Task: estimate the r2SCAN+rVV10 result for MnSe [R-3m, No. 166].
Answer: V/N 19.6 Å³ per atom
In the lab, MnSe (P63mc) shows a volume of 24.70 Å³/atom (diffraction).

Task: estimate the HSE06@PBE result for an ultrathin sheet of SnS2.
Answer: calculated band gap 2.43 eV

Task: estimate the r2SCANh result for Li3AgLu4S8 [P-3m1, No. 164].
Answer: calculated band gap 2.51 eV

Q: What does HSE06 hybrid DFT give for Y2BiO2 [I4/mmm] (at 2.5 GPa)?
A: The near-Fermi-level density of states (DOS, window half-width ≈ 0.2 eV) is 0.099 states/eV per atom.

Task: estimate the AM05 result for AgMnSnSe4 [Imma] (remark: doubtful: it includes the strain energy of another functional's geometry).
Answer: formation energy -0.30 eV/atom

Q: What does PET-OMat-S (machine-learned potential) give for Ba2Ca2ZnCu [Amm2, No. 38] (remark: without LO-TO splitting)?
A: The ω_max(Γ) is 168 cm^-1.

Task: estimate the vdW-DF2 result for NiGaSi2O6 [R3, No. 146] (R3 ordering, 50% unlike pairs) (remark: doubtful: it includes the strain energy of another functional's geometry).
Answer: relative energy vs. the R3 ordering with 100% heteroatomic pairs -142.6 meV/atom

Task: estimate the optPBE-vdW result for Pd2AgSn [P4/mmm] (remark: doubtful: it relaxed to a cell whose proportions differ from the given one's by over 8%).
Answer: near-Fermi-level density of states (DOS, window half-width ≈ 0.2 eV) 0.451 states/eV per atom and mean Fermi speed 5.757 10⁵ m/s

Q: What does WC give for TiAg [Pm-3m, No. 221] (with the lattice vectors of TiRu)?
A: The near-Fermi-level density of states (DOS, window half-width ≈ 0.2 eV) is 1.268 states/eV per atom, the mean Fermi speed is 2.898 10⁵ m/s, the spin polarization near the Fermi level is 11.64 % and the largest local magnetic moment (spin contribution) is 0.443 μ_B.

Task: estimate the PET-MAD-S 1.6 (machine-learned potential) result for Lu2OS2 [P21/c] (at 10 GPa).
Answer: V/N 16.6 Å³ per atom

Task: estimate the DFT (PBEsol) result for CuInSn [P4mm, No. 99] (under 4 GPa pressure).
Answer: V/N 19.2 Å³ per atom

Task: estimate the HSE06 hybrid DFT result for Ge2Cd2S3Te [Cm, No. 8].
Answer: calculated smallest direct gap 1.069 eV

Q: What does DFT (PBEsol) give for In5Ga3Te8 [Pm]?
A: The lattice parameter along the a axis is 4.403 Å, the b-axis lattice constant is 4.315 Å, the c is 23.33 Å, the density ρ is 6.758 g/cm^3, the mean NN distance is 2.803 Å and the conventional-cell β is 90.06 deg.

Task: estimate the PET-OMat-S (machine-learned potential) result for corundum-type Ga2O3 (shear strain of +2.25% between the [11-20] and [1-100] directions).
Answer: strain-induced change in total energy 1.517 meV/atom and τ_shear 2.151 GPa

Task: estimate the HSE06 hybrid DFT result for AuPTe [Cm, No. 8] (-2.4% [010] uniaxial strain).
Answer: near-Fermi-level density of states (DOS, window half-width ≈ 0.2 eV) 0.215 states/eV per atom

Q: What does PET-MAD-S 1.6 (machine-learned potential) give for Zr6GeSb2 [P-62c, No. 190]?
A: The bulk modulus is 116 GPa.

Task: estimate the MACE-MPA-0 (machine-learned potential) result for Pd2AuAgSn4 [P-3m1, No. 164].
Answer: formation energy -0.31 eV/atom

Task: estimate the HSE06+D3 result for C3H9ClSi [P2_1/m, No. 11] ((100) in-plane biaxial strain of +2%).
Answer: maximum first-shell bond length around chlorine 2.100 Å and strain perpendicular to the (100) plane -0.894 %

Task: estimate the PBEsol+DMFT result for Cr3NbV2N6 [P3m1, No. 156].
Answer: max. long-lived d moment (PM state) 2.212 μ_B and largest unscreened (instantaneous) d-shell local moment 2.658 μ_B

Q: What does GW (G₀W₀@PBE) give for C4Cl4S3 [P-1, No. 2]?
A: The calculated smallest direct gap is 4.597 eV.

Task: estimate the DFT (PBEsol) result for Pt5ZnSi [P4/mmm].
Answer: wavenumber of the lowest-lying optical phonon at the Brillouin zone centre (negative if imaginary) 60.95 cm^-1

Q: What does DFT (PBEsol) give for Pd2AgCu2In [P3m1, No. 156]?
A: The formation energy is -0.17 eV/atom.

Task: estimate the rVV10 result for C20H14S2 [P2_1/c, No. 14] (under 1 GPa pressure).
Answer: directional harmonic mean hole mass ⟨1/m_h*⟩⁻¹ 1.908 m_e

Task: estimate the PET-OMat-S (machine-learned potential) result for Rh4AuIn3 [P4/mmm, No. 123].
Answer: single-crystal elastic constant C44 84.27 GPa, Poisson's ratio ν_H in the Hill approximation 0.337, polycrystalline P-wave velocity 4.394 km s⁻¹, polycrystalline transverse sound velocity 2.180 km s⁻¹ and Debye temperature from elastic wave velocities 284.9 K

Task: estimate the HSE06+D3 result for C4H6N2S3 [P2_1/c, No. 14].
Answer: m_e* 2.82 m_e

Q: What does WC give for TaO2 [Fm-3m, No. 225] (remark: doubtful: it includes the strain energy of another functional's geometry)?
A: The formation energy is -2.40 eV/atom.

Task: estimate the SCAN result for Sn3PtS7Te [R3m, No. 160].
Answer: calculated band gap 0.59 eV

Q: What does DFT (PBEsol) give for FeCoPtNi [Pmmm, No. 47]?
A: The formation energy is -0.13 eV/atom.

Task: estimate the DFT (PBEsol) result for Cd3Zn2Se3Te2 [R3m] (at 1 GPa).
Answer: near-Fermi-level density of states (DOS, window half-width ≈ 0.2 eV) 0.284 states/eV per atom

Task: estimate the HSE06 hybrid DFT result for Cu2ZnGeS2Se2 [C2].
Answer: density ρ 4.960 g/cm^3, mean NN distance 2.310 Å, lattice parameter along the a axis 12.24 Å, b-axis lattice constant 5.439 Å, c 5.451 Å and conventional-cell β 116.0 deg

Task: estimate the DFT-LDA result for NaAgGa2S4 [I-42m, No. 121] (remark: doubtful: it includes the strain energy of another functional's geometry).
Answer: formation energy -0.75 eV/atom

Task: estimate the r2SCAN meta-GGA result for Ti12FeCo3 [C2/m] (-1% biaxial strain in the (001) plane).
Answer: lattice parameter along the a axis 10.07 Å, b-axis lattice constant 8.746 Å, c 5.400 Å, density ρ 5.714 g/cm^3, mean NN distance 2.519 Å and minimum distance from Fe to its nearest neighbors 2.480 Å